DFT results

## monoclinic TiHfY₂N₂O₄ in C2, #5
WC results
computed VBM–CBM gap: 2.06 eV

## tetragonal InAgSe₂ in P4̄m2, #115, lattice fixed to that of AgGaSe₂
LDA results
computed VBM–CBM gap: 0.00 eV
measured: unstrained InAgSe2 (I-42d): band gap = 1.2 eV (powder, optical band gap)

## tetragonal In₄NAs₂Sb in I4̄2m, #121, pressurized to 0.5 GPa
r2SCAN0 results
computed VBM–CBM gap: 0.72 eV

## CsRbAgSb in Ama2
r2SCANh results
computed VBM–CBM gap: 1.96 eV

## monoclinic Hg₂CdMgS₄ in Pm, #6
HSEsol results
computed VBM–CBM gap: 1.66 eV

## triclinic InAlCdSeTe₃ in P1, #1
GW (G0W0@r2SCAN) results
computed VBM–CBM gap: 2.32 eV

## B33 TiNi in Cmcm, #63
HSE results
computed VBM–CBM gap: 0.00 eV
measured: TiNi (austenite, Pm-3m): band gap = 0 eV (metallic, no gap)

## rhombohedral Na₂CsP in R3m, #160
HSE results
computed VBM–CBM gap: 0.59 eV

## Sc6WO12 in R-3, +3.6% shear strain between [1-100] and [0001]
TPSSh results
computed VBM–CBM gap: 4.23 eV

## orthorhombic GeClI in Pnma, #62, lattice fixed to that of SnClI
HSE results
computed VBM–CBM gap: 2.95 eV

## cubic Al₄TaHf in F4̄3m, #216
HSE results
computed VBM–CBM gap: 0.00 eV

## CdS in R3m, +0.75% biaxial strain in the (0001) plane
DD-RSH-CAM results
computed VBM–CBM gap: 2.64 eV
measured: unstrained CdS (wurtzite, P63mc): band gap = 2.58 eV (exciton reflectance)